Calculations on TaRbSe2 (P-6m2, hexagonal) with GGA-PBEsol yield a frequency of the lowest Γ-point optical mode (negative values denote imaginary frequencies) of 73.85 cm^-1.
With MACE-MPA-0 (machine-learned potential), we obtain for AuPdCuZr (Pmmm, orthorhombic) (remark: doubtful: it relaxed to a cell whose proportions differ from the given one's by over 8%) a Hill-averaged shear modulus GH of 24.67 GPa, a Young's modulus E in the Hill approximation of 69.51 GPa, a Poisson's ratio (Voigt–Reuss–Hill average) of 0.409, a polycrystalline longitudinal sound velocity of 3.764 km/s, a S-wave velocity of the polycrystalline material of 1.478 km/s and a θD from elastic constants of 194.6 K.
Calculations on HgLiAgSiS4 (I-4, tetragonal) (fixed AgLiHgSiSe4 cell) with SevenNet-l3i5 (machine-learned potential) yield a frequency of the lowest Γ-point optical mode (negative values denote imaginary frequencies) of 34.32 cm^-1.
With LAK, we obtain for GaAu (P-6m2, hexagonal) a cell volume per atom of 20 Å³/atom. In experiments on GaAu (Pnma), the volume is 17.14 Å³/atom (diffraction).
With optB88-vdW, we obtain for Mo2ZrHfSi2 (Cm, monoclinic) (remark: doubtful: it includes the strain energy of another functional's geometry) a formation energy from the elements of -0.5 eV per atom.
With MS1, we obtain for Ruddlesden-Popper SnBa2O4 ([001]–[100] shear strain: +4.5%) a strain-induced change in total energy of 4.884 meV per atom and a shear stress of 2.016 GPa.
Calculations on CaPtGa6 (P4/mmm) with GGA-PBEsol yield a cell volume per atom of 19 Å³/atom.
Calculations on ordered In0.25Ga0.75As (Amm2, orthorhombic) with GFN1-xTB (tight binding) yield a cell volume per atom of 26 Å³/atom.
With N12, we obtain for SiO2 (P6_322, hexagonal) an average high-frequency dielectric constant of 2.022, a long-wavelength refractive index n∞ averaged over polarisation directions of 1.422 and a birefringence (ne − no) of 0.003. In the lab, SiO2 (amorphous) shows an electronic permittivity of 2.098 (extrapolated from visible refractive index, refractive index dispersion). In the lab, SiO2 (quartz, P3121) shows a refractive index of 1.553 (at 589.3 nm, 293 K) and a size of the birefringence of 0.009 (approximate value).
Calculations on Sn2AgNi5 (Amm2, orthorhombic) with MACE-MPA-0 (machine-learned potential) yield a cell volume per atom of 14 Å³/atom.
Calculations on CdPb2I6 (P-31m, trigonal) (-1.5% isotropic strain within the (0001) plane) with HSE06+D3 yield a computed direct band gap of 3.405 eV, a strain-induced change in total energy of 2.107 meV per atom and a direction-averaged in-plane stress σip (positive for tension) of -0.520 GPa.
With HSE, we obtain for InHgPTe (R3m, rhombohedral) (fixed HgInPSe cell) a computed bandgap energy of 0.6 eV.
Calculations on TaW2ReP4 (C2) with SevenNet-0 (machine-learned potential) yield a formation energy from the elements of -0.5 eV per atom.
With GGA-PBEsol, we obtain for Cu2LuLaO2Se2 (P4mm, tetragonal) (-2% isotropic strain within the (100) plane) (remark: doubtful) an ε(0) of 20.
Calculations on AlBN2 (Pmc21) with PET-OMat-S (machine-learned potential) yield a direction-averaged lattice contribution to the thermal conductivity at 300 K of 48.69 W/mK and a Tr(κL)/3 at 300 K with zero isotopic mass variance of 49.43 W/mK.
With HSE, we obtain for Sr2AgGa3 (P-6m2) a density of electronic states g(E) within roughly 0.2 eV on either side of the Fermi level of 0.604 states/eV per atom.